Computed values

At the r2SCAN+rVV10 level, LiSr2Mg2As3 [P63/mmc] shows an atomic volume of 24.3 Å3/atom.
According to PBE, Ba₂Er₂Se₃S₂ [Cmc2₁, #36] has an atomic volume of 29.4 Å3/atom.
At the r2SCAN level, Mn3SiN4 [I-4m2] shows an atomic volume of 10.2 Å3/atom.
According to r2SCAN+U, RhVF₆ [R3̄, #148] has an atomic volume of 12.0 Å3/atom.
At the r2SCAN level, Fe3Co3Ge2 [Pn-3m] shows an atomic volume of 11.5 Å3/atom.
At the r2SCAN level, La₄O₄TeSe₂ [Amm2, #38] shows an atomic volume of 22.1 Å3/atom.
According to PBE, ScTe [Cmcm, #63] has an atomic volume of 30.5 Å3/atom. In the lab, ScTe (P63/mmc) shows a volume of 24.71 Å³/atom (293 K, diffraction).
According to r2SCAN, EuRhIn [Pnma, #62] has an atomic volume of 22.5 Å3/atom.